With rev-vdW-DF2, we obtain for cadmium chloride (space group R$\bar{3}$m, rhombohedral) (+4.5% shear strain between [1-100] and [0001]) a lowest optical phonon frequency at Γ (imaginary shown as negative) of 124.1 cm^-1.
With rev-vdW-DF2, we obtain for 2H-WTe2 (space group P63/mmc) a lowest optical phonon frequency at Γ (imaginary shown as negative) of 19.11 cm^-1.
Calculations on ordered Hg$_{0.4}$Zn$_{0.6}$S$_{0.8}$Se$_{0.2}$ (space group R3m, rhombohedral) with PET-OMAD-S (machine-learned potential) yield a lowest optical phonon frequency at Γ (imaginary shown as negative) of 21.50 cm^-1.
With PET-OMAD-S+D3(BJ) (machine-learned potential), we obtain for W$_{2}$MoSi$_{6}$ (space group C222, orthorhombic) (+1% biaxial strain in the (001) plane) a lowest optical phonon frequency at Γ (imaginary shown as negative) of 149.9 cm^-1.
With PBEsol, we obtain for Sn2CSi (space group P-4m2) a lowest optical phonon frequency at Γ (imaginary shown as negative) of 82.51 cm^-1.
Calculations on wurtzite gallium arsenide (space group P6$_{3}$mc, hexagonal) with SevenNet-0 (machine-learned potential) yield a lowest optical phonon frequency at Γ (imaginary shown as negative) of 65.34 cm^-1.
With PBEsol, we obtain for ScV$_{2}$N$_{2}$Br (space group P$\bar{6}$m2, hexagonal) a lowest optical phonon frequency at Γ (imaginary shown as negative) of 63.15 cm^-1.
With r2SCAN+rVV10, we obtain for InScAsCl (space group R3m, rhombohedral) (at 4 GPa) a lowest optical phonon frequency at Γ (imaginary shown as negative) of 37.56 cm^-1.
Calculations on B8NAs4Sb3 (space group P3m1) with PET-OMat-S (machine-learned potential) yield a lowest optical phonon frequency at Γ (imaginary shown as negative) of -306.9 cm^-1.
Calculations on an isolated sheet of ScSbSeTe$_{2}$ with PET-OMAD-S (machine-learned potential) yield a lowest optical phonon frequency at Γ (imaginary shown as negative) of 45.05 cm^-1.
Calculations on VCoSi (space group F$\bar{4}$3m, cubic) (+3% biaxial strain in the (001) plane, other dimensions held) with r2SCAN yield a lowest optical phonon frequency at Γ (imaginary shown as negative) of 266.1 cm^-1.
Calculations on Mg$_{2}$ZnO$_{3}$ (space group P$\bar{3}$m1, trigonal) with r2SCAN yield a lowest optical phonon frequency at Γ (imaginary shown as negative) of 115.9 cm^-1, an average high-frequency dielectric constant of 3.250, a zero-frequency electronic refractive index (directional average) of 1.803 and a birefringence (n$_{e}$ − n$_{o}$) of 0.003.
With r2SCAN+rVV10, we obtain for HfSnS$_{4}$ (space group P2/m, monoclinic) a lowest optical phonon frequency at Γ (imaginary shown as negative) of 47.40 cm^-1.
Calculations on W5Co3Pt2 (space group P4/mmm) with MACE-MPA-0 (machine-learned potential) yield a lowest optical phonon frequency at Γ (imaginary shown as negative) of 46.91 cm^-1.
With RPBE, we obtain for LiBaAs (space group P$\bar{6}$m2, hexagonal) (+2.4% biaxial strain in the (0001) plane) a lowest optical phonon frequency at Γ (imaginary shown as negative) of 69.36 cm^-1.
With r2SCAN, we obtain for NbWAl$_{6}$ (space group P4/mmm, tetragonal) a lowest optical phonon frequency at Γ (imaginary shown as negative) of 125.6 cm^-1.
Calculations on K$_{2}$BaSi$_{4}$ (space group Ima2, orthorhombic) with PET-OMat-S (machine-learned potential) yield a lowest optical phonon frequency at Γ (imaginary shown as negative) of -25.29 cm^-1.
With SevenNet-l3i5+D3(BJ) (machine-learned potential), we obtain for In$_{2}$AlAsSb$_{2}$ (space group P3m1, trigonal) (at 4 GPa) a lowest optical phonon frequency at Γ (imaginary shown as negative) of 16.51 cm^-1.
Calculations on potassium sulfide (space group Fm$\bar{3}$m, cubic) with PBE yield a lowest optical phonon frequency at Γ (imaginary shown as negative) of 123.5 cm^-1 and an average high-frequency dielectric constant of 3.099.
Calculations on rock salt indium nitride (-1.6% uniaxial strain along [001]) with PBEsol yield a lowest optical phonon frequency at Γ (imaginary shown as negative) of 254.0 cm^-1.
With PBE, we obtain for cristobalite-like boron phosphate a lowest optical phonon frequency at Γ (imaginary shown as negative) of 217.3 cm^-1, an average high-frequency dielectric constant of 2.591, a zero-frequency electronic refractive index (directional average) of 1.610 and a birefringence (n$_{e}$ − n$_{o}$) of 0.006. In the lab, BPO4 (I-4) shows an electronic permittivity of 2.7 (tetragonal I-4, single crystal, in the basal plane, 300 K, FTIR reflectivity), a refractive index of 1.597 (high-cristobalite type, at 589 nm, mean index) and a size of the birefringence of 0.0052 (at 1014 nm).
Calculations on Cd$_{2}$HgS$_{3}$ (space group I$\bar{4}$m2, tetragonal) (-1% biaxial strain in the (001) plane) with Stillinger-Weber (force field) yield a lowest optical phonon frequency at Γ (imaginary shown as negative) of 81.58 cm^-1.
Calculations on MoRu (space group P$\bar{6}$m2, hexagonal) (-2.4% biaxial strain in the (0001) plane) with PBE yield a lowest optical phonon frequency at Γ (imaginary shown as negative) of 137.7 cm^-1.
Calculations on PdNi$_{3}$Ge$_{2}$Si$_{2}$ (space group Pm, monoclinic) with PET-OMat-S (machine-learned potential) yield a lowest optical phonon frequency at Γ (imaginary shown as negative) of 109.3 cm^-1.